Calculated properties

When RuMg7Y3 in P63/mmc, no. 194 is calculated with r2SCAN meta-GGA, the volume per atom is 24.8 A^3/atom.
We ran r2SCAN meta-GGA on AlFe2 in C2/m, no. 12 and found that its volume per atom is 12.5 A^3/atom.
When AlZn2CaSi in Imm2, no. 44 is calculated with r2SCAN meta-GGA, the volume per atom is 18.2 A^3/atom.
In experiments on C10H8CoN2S2 (C2/c), the volume is 13.15 Å³/atom (298 K, diffraction). We ran r2SCAN+rVV10 on C10H8CoN2S2 in C2/c, no. 15 and found that its volume per atom is 11.8 A^3/atom.
When Y2AsO in Pmmn, no. 59 is calculated with r2SCAN meta-GGA, the volume per atom is 21.0 A^3/atom.
We ran r2SCAN+rVV10 on NaLiPu2Br8 in P2/m and found that its volume per atom is 31.6 A^3/atom.
When GdIrSi3 in I4mm is calculated with r2SCAN meta-GGA, the volume per atom is 17.2 A^3/atom.
We ran r2SCAN meta-GGA on GaZnIr2 in P4/mmm, no. 123 and found that its volume per atom is 13.6 A^3/atom.
We ran r2SCAN meta-GGA on GaAg3La6 in P21/m, no. 11 and found that its volume per atom is 29.5 A^3/atom.
Measurements on C6H6OS4 (Cc) find a volume of 13.40 Å³/atom (293 K, diffraction). When C6H6OS4 in Cc, no. 9 is calculated with r2SCAN+rVV10, the volume per atom is 12.6 A^3/atom.
We ran r2SCAN meta-GGA on Cu2Y6N in P21/c, no. 14 and found that its volume per atom is 23.8 A^3/atom.
We ran r2SCAN+U on Tl3Fe2PaO6 in P-3m1 and found that its volume per atom is 20.0 A^3/atom.
When Nb2FeSr3O9 in P-1, no. 2 is calculated with r2SCAN+U, the volume per atom is 13.1 A^3/atom.
We ran r2SCAN meta-GGA on Ca3Rh2Zn in R-3c and found that its volume per atom is 24.1 A^3/atom.
We ran r2SCAN meta-GGA on Sn2O5S in P-421c, no. 114 and found that its volume per atom is 16.9 A^3/atom.
When C20H24N4O8 in P-1, no. 2 is calculated with r2SCAN+rVV10, the volume per atom is 8.9 A^3/atom.